Computed values

MoReTe$_4$ in P$\bar{6}$m2, No. 187 by PET-OMat-S (machine-learned potential) (remark: doubtful: it includes the strain energy of another functional's geometry) => ΔH$_f$ -0.05 eV per atom
In$_3$PAsSb in P3m1, No. 156 by PBE => ΔH$_f$ -0.17 eV per atom
PdSn$_4$ in Ccce, No. 68 by PET-MAD-S 1.6 (machine-learned potential) => ΔH$_f$ -0.15 eV per atom; vs lab value: formation enthalpy -0.2798 eV/atom
ZrMoSe3Te in P3m1 by rev-vdW-DF2 => ΔH$_f$ -0.75 eV per atom
Sr$_2$ZrTiO$_6$ in P4/mmm, No. 123 by WC (remark: doubtful: it includes the strain energy of another functional's geometry) => ΔH$_f$ -3.43 eV per atom
CoRuAl$_2$ in P4/mmm, No. 123 by optB86b-vdW (remark: doubtful: it includes the strain energy of another functional's geometry) => ΔH$_f$ -0.61 eV per atom
HfZrTi$_2$Si$_4$ in Pmmm, No. 47 by PET-OMAD-S (machine-learned potential) => ΔH$_f$ -0.57 eV per atom
ordered Ge$_{0.75}$Sn$_{0.25}$ in P3m1, No. 156 by LDA => ΔH$_f$ 0.07 eV per atom